α2-Ti3Al: calculated and measured properties

Young's modulus: calculated: r²SCAN+rVV10 167 GPa; r2SCAN meta-GGA 166 GPa; DFT (PBE) 155 GPa; DFT (PBEsol) 161 GPa | measured: 151 GPa; 145 GPa (α2); 144.7 GPa; 146 GPa (α2)
Debye temperature: calculated: r2SCAN meta-GGA 500.1 K; DFT (PBEsol) 486.2 K | measured: 495 K (polycrystal, calorimetric, specific heat)
Bulk modulus: calculated: r2SCAN meta-GGA 121 GPa; DFT (PBEsol) 121.9 GPa; r²SCAN+rVV10 123 GPa; DFT (PBE) 115 GPa | measured: 113 GPa
Lattice constant c: calculated: DFT (PBEsol) 4.604 Å; DFT (PBE) 4.652 Å; r2SCAN meta-GGA 4.63 Å | measured: 4.63 Å (DO19); 4.62 Å (DO19); 4.642 Å (300 K, diffraction)
Band gap: calculated: HSE12 0.00 eV; r²SCAN+D3(BJ)-ATM 0.00 eV; LDA (VWN) 0.00 eV; r2SCAN meta-GGA 0.00 eV; rVV10 0.00 eV; DFT (PBE) 0.00 eV; DFT-LDA 0.00 eV; rev-vdW-DF2 0.00 eV; TM 0.00 eV; revPBE 0.00 eV; HSEsol 0.00 eV; vdW-DF3-opt1 0.00 eV; HSE06 hybrid DFT 0.00 eV; DFT (PBEsol) 0.00 eV | measured: 0 eV (metallic, no gap)
Resistivity at 300 K: calculated: DFT (PBEsol) 53.7 μΩ cm; r2SCAN meta-GGA 51 μΩ cm | measured: 118 μΩ cm (295 K)